Simulation summary

Calculations on a Cd atom occupying a Cu lattice site in chalcopyrite copper aluminum sulfide (site fraction 1/8) with PET-OMat-S (machine-learned potential) yield a substitution energy of 0.75 eV.
When Pb (A1 (fcc), Fm-3m) is measured, the work function is 4.02 eV (thermionic emission). Calculations on the (0001) hexagonal close-packed metallic lead surface (17.9 Å thick) with GGA-PBE yield a work function of 3.77 eV.
With GGA-PBEsol, we obtain for a neutral native N interstitial in anti-NiAs-type niobium mononitride (36-site supercell) a density of states within about 0.4 eV of the Fermi level of 0.206 states/eV per atom.
With DFT-LDA, we obtain for a neutral W vacancy in WMoS2Te2 (P3m1) (24-atom cell, from the pure elements) (remark: doubtful: it includes the strain energy of another functional's geometry) a formation energy of 3.61 eV.
With MACE-MPA-0 (machine-learned potential), we obtain for the (11-20) Ga5As2Sb3 surface (R3m) (4.2 Å thick) a surface energy of 0.39 J/m2.
With GGA-PBEsol, we obtain for the (10-10) surface of TaN (P-62m) (15.0 Å film) a mean distance to the nearest neighbour of 2.034 Å, a distance between the film's outermost nuclei of 13.44 Å and a shortest distance between two atoms of 1.918 Å.
Calculations on a (101) slab of In2Ag (with a thickness of about 9 Å) with GGA-PBE yield a lattice constant a of 5.710 Å, a lattice constant b of 5.710 Å, a mean distance to the nearest neighbour of 2.908 Å and a height between the outermost atoms of 7.501 Å.
Calculations on a neutral W vacancy defect in MoWN2 (Pmm2) (32-atom supercell, elemental reference states) with GGA-PBE (remark: doubtful: it includes the strain energy of another functional's geometry) yield a formation energy of -2.57 eV.
With GGA-PBE, we obtain for the (10-10) surface of InGa5P3As3 (P31m) (6.0 Å film) an ionization potential of 5.48 eV.
Calculations on a neutral Zr vacancy defect in WZrN2 (P-6m2) (32-atom supercell, elemental reference states) with PET-OMat-S (machine-learned potential) yield a formation energy of 2.78 eV.
With DFT-LDA, we obtain for the (100) surface of HgTe (I-4m2) (11.8 Å film) a density of states within about 0.2 eV of the Fermi level of 0.322 states/eV per atom.
Calculations on Pd2SeS3 (Pc) with r2SCAN meta-GGA yield a density of states within about 0.4 eV of the Fermi level of 0.119 states/eV per atom.
Calculations on the (10-10) NbTaC2 surface (P-3m1) (8.1 Å thick) with r²SCAN+SOC yield a work function of 4.60 eV.
Calculations on CdZnO2 (P4/mmm) with GGA-PBE yield a volume of 12.1 Å³/atom.
With PET-OMat-S (machine-learned potential), we obtain for L12 AuPd3 (Pm-3m) a volume of 15.9 Å³/atom.
Calculations on CdSb (Pbca) with r2SCAN meta-GGA yield a calculated smallest direct gap of 0.685 eV.
With r2SCAN meta-GGA, we obtain for Al6InScN8 (Cm) a formation energy of -1.39 eV/atom.
In the lab, the (110) surface of GaP (F-43m) shows an ionisation energy of 6.01 eV ((110) face). With MS2, we obtain for the (110) zinc blende gallium(III) phosphide surface (5.8 Å thick) an ionization potential of 5.63 eV.
Calculations on HfTiCN (R3m) with GGA-PBEsol yield a lattice constant a of 3.125 Å and a lattice constant c of 15.24 Å.
With MACE-MPA-0 (machine-learned potential), we obtain for Mo2TaN3 (Pmm2) a formation energy of -0.60 eV/atom.
Calculations on the (11-20) ZrHfCN surface (R3m) (8.2 Å thick) with GGA-PBE yield a mean distance to the nearest neighbour of 2.202 Å, a distance between the film's outermost nuclei of 6.508 Å and a shortest distance between two atoms of 2.135 Å.
With GGA-PBE, we obtain for MoPt2-type Pt2V a density of states within about 0.2 eV of the Fermi level of 0.677 states/eV per atom and a mean Fermi velocity of 4.678 10⁵ m/s.
With PET-OMat-S (machine-learned potential), we obtain for VTa2C3 (P-3m1) (remark: without LO-TO splitting) a highest zone-center phonon of 630 cm-1.
With GGA-PBEsol, we obtain for In2AlB3N6 (Cm) an energy of mixing from AlBN2 and InBN2 in the Cm structure of 5.248 meV/atom.
With WC, we obtain for the (101) RhZr2 surface (I4/mcm) (4.2 Å thick) a work function of 3.07 eV.
With PBE+D3(BJ), we obtain for the (001) copper surface (Fm-3m) (10.9 Å thick) a density of states within about 0.2 eV of the Fermi level of 0.340 states/eV per atom.
Calculations on neutral O at an interstitial site in Sn2CuAg5 (Pmm2) (32-site supercell) with GGA-PBEsol yield a density of states within about 0.4 eV of the Fermi level of 0.272 states/eV per atom.
With r²SCAN+D3(BJ), we obtain for a neutral Sn-on-Se antisite defect (next to 3 Sn) in SnGeSe4 (P-3m1) (24-atom supercell, elemental reference states) (remark: doubtful: it includes the strain energy of another functional's geometry) a formation energy of 0.81 eV.
Calculations on the (100) GeSiO4 surface (Pmn21) (5.5 Å thick) with DFT-LDA yield a surface energy of 1.52 J/m2.
Calculations on BiSbSeTe2 (R3m) with PET-OMAD-S+D3(BJ) (machine-learned potential) (remark: without LO-TO splitting) yield a highest zone-center phonon of 170 cm-1.
With r2SCAN meta-GGA, we obtain for the (010) NiPtGeSi surface (P21/m) (7.1 Å thick) a work function of 4.83 eV.
With GGA-PBEsol, we obtain for a neutral Bi vacancy defect in BiNbLi2O6 (R3) (40-site supercell) a net spin moment of the cell of 5.002 μB and a largest spin moment on one atom of 0.677 μB.